Formula  Symmetry  Theory  V/N [A^3/atom]  experimental value
SiN  Pbca  r²SCAN  11.8  -
Cu5Zn4Ga  C2/m, no. 12  r²SCAN  12.6  -
nitrogen dioxide  P63mc, no. 186  r2SCAN+D4  12.9  NO2 (P21/c): volume 13.54 Å³/atom (228 K, diffraction)
BaCaTe2S6  R3  r²SCAN  29.5  -
Li2YInO4  Imm2, no. 44  r²SCAN  11.7  -
SrAg2Si2  I4/mmm, no. 139  r²SCAN  20.2  volume 20.11 Å³/atom (diffraction)
Zn3SiAs2Se2  P-4m2  HSE  22.4  -
PtBe2  I4/mmm, no. 139  r²SCAN  11.4  -
PdAgCd2  Fm-3m, no. 225  r²SCAN  17.8  -
TlNbOI4  C2  r2SCAN+rVV10  32.3  -
Na2AuGa  P63/mmc  r²SCAN  21.9  -
NaCaAl4  F-43m, no. 216  r²SCAN  20.8  -
NaAg2SbTe4  P4/mmm, no. 123  r2SCAN+rVV10  26.8  -
LuNiCd5  C2/m  r²SCAN  20.1  -
Li2SrSnS4  I-42m, no. 121  r²SCAN  22.4  volume 21.94 Å³/atom (296 K, diffraction)
Rb2ZrAs2  I-42d  r2SCAN+rVV10  34.1  -
YAgS2  I41md  r2SCAN+rVV10  21.6  -
Rh2FeGa  Fm-3m, no. 225  r²SCAN  13.4  -
AgCuSe  Cmcm  HSE  21.1  AgCuSe (Pmmn): volume 17.57 Å³/atom (diffraction)
erbium orthovanadate  I41/a, no. 88  r²SCAN  11.5  ErVO4 (I41/amd): volume 13.17 Å³/atom (diffraction)
molybdenum sulfide selenide  P-3m1, no. 164  HSE06+D3  17.7  -
SbO2(OH)  Cc  r²SCAN  10.2  -
ScHI2  R3m, no. 160  r2SCAN+D4  24.0  -
potassium trisulfide  Cmc21, no. 36  r2SCAN+rVV10  26.4  volume 27.08 Å³/atom (diffraction)